DFT results

| compound | symmetry | case | functional | remark | result | experiment |
|---|---|---|---|---|---|---|
| tetragonal AgTl | P4/mmm | on the lattice of AgCd | DFT (PBE) | doubtful | mean Fermi velocity 12.56 10⁵ m/s | - |
| MoZrSe4 | - | sheet | PET-MAD-S 1.6 (machine-learned potential) | - | energy of formation -1.00 eV per atom | - |
| tetragonal BaCaNb2O6 | P4/mmm | -0.75% biaxial strain in the (110) plane | DFT (PBEsol) | - | energy relative to the unstrained cell 1.484 meV/atom; mean in-plane stress, positive in tension -2.263 GPa | - |
| orthorhombic Co3PtRu2Si3 | Amm2 | - | DFT (PBEsol) | - | volume 12.7 Å³ per atom | - |
| tetragonal ILuS4Ti2 | P4/mmm | - | DFT (PBEsol) | - | density of states within about 0.2 eV of the Fermi level 0.474 states/eV per atom | - |
| rhombohedral CGe3Sn2Zr2 | R3m | - | SCAN | - | density of states within about 0.2 eV of the Fermi level 0.345 states/eV per atom | - |
| AgNiAl2 | R3m | - | PET-OMat-S (machine-learned potential) | - | shear modulus (Hill average) 38.83 GPa; Young's modulus (Hill average) 103.6 GPa; elastic constant C11 147.3 GPa; elastic constant C12 86.76 GPa; elastic constant C13 68.72 GPa; elastic constant C33 196.2 GPa | - |
| trigonal PdSi2Tl2 | P-3m1 | - | PET-OMAD-S (machine-learned potential) | - | volume 21.4 Å³ per atom | - |
| HfPtS4 | P2/m | +1.6% biaxial strain in the (001) plane, other dimensions held | LDA (VWN) | doubtful: it includes the strain energy of another functional's geometry | energy relative to the unstrained cell 10.03 meV/atom | - |
| LaYO3 | P3m1 | +2.25% biaxial strain in the (10-10) plane | MACE-MPA-0 (machine-learned potential) | - | energy relative to the unstrained cell 2.062 meV/atom; mean in-plane stress, positive in tension 1.222 GPa | - |
| orthorhombic SiTi | Cmmm | +2% biaxial strain in the (100) plane | DFT (PBE) | doubtful | energy relative to the unstrained cell 5.952 meV/atom | - |
| tetragonal Ge2LaRu2 | I4/mmm | - | DFT (PBEsol) | - | volume 18.3 Å³ per atom | - |
| orthorhombic O10Sb2TaV | Amm2 | +0.75% biaxial strain in the (010) plane | DFT (PBEsol) | - | energy relative to the unstrained cell 0.973 meV/atom; mean in-plane stress, positive in tension 1.607 GPa | - |
| trigonal Mg2O3Zn | P-3m1 | -0.8% uniaxial strain along [1-100] | DFT (r2SCAN) | - | mean electron mass 0.34 electron masses | - |
| cubic Hf4Mg3O12Sn | Im-3 | - | MACE-MPA-0 (machine-learned potential) | - | energy of formation -3.11 eV per atom | - |
| ZrMoCN | P-3m1 | +3% biaxial strain in the (0001) plane | DFT (PBE) | - | theoretical band gap 0.00 eV | - |
| MnCoB2 | I-4m2 | - | DFT (PBEsol) | - | density 7.214 g/cm³; mean distance to the nearest neighbour 1.945 Å; lattice constant a 2.918 Å; lattice constant c 14.65 Å; mean distance from the Mn site to its 7 nearest neighbours 2.154 Å | - |
| Au | - | - | revPBE | - | elastic constant C44 37.78 GPa; Poisson's ratio (Hill average) 0.413; longitudinal speed of sound in a polycrystal 2.993 km/s; transverse speed of sound in a polycrystal 1.151 km/s; elastic Debye temperature 146.6 K | C44 42 GPa (fcc, 298 K), Poisson's ratio 0.42 (fcc), longitudinal speed of sound 3.355 km/s (cubic, 0 K), transverse speed of sound 1200 m/s (293 K, hard drawn), Debye temperature 170 K (fcc) |
| rhombohedral S4Se3Zn7 | R3m | R3m order with 29% unlike pairs | DFT (r2SCAN) | - | theoretical smallest direct gap 2.008 eV | - |
| hexagonal Mo2S8TiV | P-6m2 | - | SevenNet-l3i5 (machine-learned potential) | doubtful: it includes the strain energy of another functional's geometry | energy of formation -0.92 eV per atom | - |
| orthorhombic Si4Ti3V | Pmmm | +3% biaxial strain in the (010) plane | optB86b-vdW | - | theoretical band gap 0.00 eV | - |
| monoclinic AsIn2P | C2 | - | PET-MAD-S 1.6 (machine-learned potential) | without LO-TO splitting | top optical phonon 309 cm⁻¹ | - |
| hexagonal InNi2 | P63/mmc | - | LDA (VWN) | doubtful: the average over energy may be far from the value at the Fermi level itself, and can even change the other way | density of states within about 0.2 eV of the Fermi level 0.656 states/eV per atom | - |
| orthorhombic Co12Nb3Ta | Pmm2 | -3.6% uniaxial strain along [010] | SevenNet-0 (machine-learned potential) | - | energy relative to the unstrained cell 7.190 meV/atom; uniaxial stress, positive in tension -5.744 GPa | - |
| CdHgZnTe3 | Imm2 | -3% biaxial strain in the (001) plane | DFT (PBEsol) | doubtful: the gap is so narrow that the bands may be inverted | mean electron mass 0.03 electron masses | - |
| monoclinic Cd3Se4Zn | Pm | +1.6% uniaxial strain along [100] | DFT (PBEsol) | - | mean electron mass 0.06 electron masses | - |
| tetragonal Ge3Si | P-4m2 | - | DFT (PBE) | - | lattice constant a 4.013 Å; lattice constant c 5.673 Å; density 4.471 g/cm³; mean distance to the nearest neighbour 2.447 Å | - |
| trigonal InN2Sc | P-3m1 | - | hybrid DFT (HSE06) | - | theoretical band gap 1.78 eV | - |
| Nb2SSe3 | P-6m2 | +1% biaxial strain in the (0001) plane | PBE+D3(BJ) | - | volume 21.0 Å³ per atom | - |
| monoclinic Al8In2P5Sb5 | Cm | - | PBE+D3 | - | theoretical band gap 0.53 eV | - |
| monoclinic AlMo3W2 | Pm | +1% biaxial strain in the (100) plane | DFT (r2SCAN) | - | longest distance from Mo to its first shell of neighbours 3.272 Å; strain normal to the (100) plane -0.768 % | - |
| orthorhombic CdSe4Zn3 | Amm2 | - | DFT (PBE) | - | theoretical smallest direct gap 0.833 eV | CdSe4Zn3 (alloy, F-43m): band gap 2.46 eV (film, 15 K, photoluminescence) |